{"compound": "barium scandium tin oxide BaSc2SnO6", "space_group": "No. 155", "system": "pressure: 16 GPa", "method": "PBEsol", "a-axis length [Å]": 5.535, "c [Å]": 13.54, "density [g/cm³]": 6.128, "average nearest-neighbor distance ⟨d_NN⟩ [Å]": 2.017, "minimum first-shell distance around O [Å]": 1.965, "longest O bond length in the first coordination shell [Å]": 2.127}
{"compound": "silicon dioxide", "space_group": "No. 64", "system": "uniaxial strain ∥ [010]: +0.5%", "method": "PBEsol", "average volume per atom [Å³/atom]": 17.5, "lab value": "unstrained SiO2 (P3221): volume 12.56 Å³/atom (298 K, diffraction)"}
{"compound": "vanadium(V) oxide", "space_group": "No. 65", "method": "AM05", "average volume per atom [Å³/atom]": 11.3, "lab value": "V2O5 (Pmmn): volume 12.91 Å³/atom (diffraction)"}
{"compound": "CdMnTe2", "space_group": "Pmmm", "system": "+1.2% shear strain between [010] and [100]", "method": "revTPSS", "highest spin moment of any atom [Bohr magnetons]": 4.151}
{"compound": "GeZr2O6", "space_group": "No. 21", "system": "in the unit cell of GeTi2O6", "method": "r²SCAN", "conduction-band effective mass [mₑ]": 0.62}
{"compound": "germania", "space_group": "No. 46", "method": "PBEsol", "average volume per atom [Å³/atom]": 19.2, "lab value": "GeO2 (P42/mnm): volume 9.20 Å³/atom (diffraction)"}
{"compound": "titanium tantalum selenide TiTaSe4", "space_group": "No. 187", "method": "LDA", "remark": "doubtful: it includes the strain energy of another functional's geometry", "formation enthalpy [eV/atom]": -0.92}
{"compound": "yttrium nickelate", "space_group": "No. 62", "method": "PBE+U", "formation enthalpy [eV/atom]": -2.52}